First-principles data

orthorhombic KLiCu2Br4 [I222], -0.5% uniaxial strain along [010] by GLLB-SC -> theoretical band gap 4.30 eV
trigonal Pt3Cd2Cu [P-3m1] by PET-OMAD-S (machine-learned potential) -> shear modulus (Hill average) 49.76 GPa, Young's modulus (Hill average) 136.2 GPa, elastic constant C11 239.2 GPa, elastic constant C12 116.8 GPa, elastic constant C13 145.9 GPa, elastic constant C33 273.3 GPa
tetragonal NbFe4 [I4/mmm] by DFT (r2SCAN) -> net moment 1.78 μB/atom
cubic Nb3W [Pm-3n] by DFT (r2SCAN) -> lattice constant a 5.218 Å, density 10.81 g/cm³, mean distance to the nearest neighbour 2.686 Å, mean distance from Nb to its 14 nearest neighbours 3.032 Å
orthorhombic Cs2SnP2 [Ibam] by DFT (LDA) -> mean electron mass 0.78 m_e
SnGe [P63mc], +0.5% uniaxial strain along [0001] by SCAN -> density of states within about 0.2 eV of the Fermi level 0.030 states/eV per atom, energy relative to the unstrained cell 0.240 meV/atom, uniaxial stress, positive in tension 0.573 GPa
tetragonal PdNiGa [P4/nmm] by BEEF-vdW -> volume 14.1 Å³/atom
monoclinic SrSc2Te4 [P2/m] by r2SCANh -> theoretical band gap 1.07 eV
orthorhombic MgSn2Bi2 [Cmc21], on the lattice of MgSn2Sb2 by DFT (PBEsol) (remark: without LO-TO splitting) -> top optical phonon 186 cm-1
anatase (TiO2) by GFN1-xTB (tight binding) -> volume 10.2 Å³/atom; vs experiment: volume = 11.37 Å³/atom (298 K, diffraction)
tetragonal Li3InAl2Te6 [I-4] by DFT (PBEsol) -> lowest optical phonon at the zone centre (negative if imaginary) 30.95 cm⁻¹, mean electronic relative permittivity 6.669, long-wavelength refractive index (mean over directions) 2.582, birefringence (extraordinary less ordinary index) 0.079
rhombohedral Ti3N4 [R-3m] by mBJ -> mean electron mass 0.45 m_e
AgCu2SbSe4 [I-42m], on the lattice of AgCu2PSe4 by hybrid DFT (HSE06) -> theoretical smallest direct gap 0.427 eV
orthorhombic Ge2Sn5Si [Cmm2], +1.5% biaxial strain in the (001) plane by GFN1-xTB (tight binding) (remark: doubtful: it relaxed to a cell whose proportions differ from the given one's by over 8%) -> lowest optical phonon at the zone centre (negative if imaginary) 15.72 cm⁻¹
rhombohedral PdAgO2 [R-3m] by TM -> volume 13.4 Å³/atom
tetragonal HfThI8 [I-4m2] by PET-MAD-S 1.6 (machine-learned potential) -> volume 38.8 Å³/atom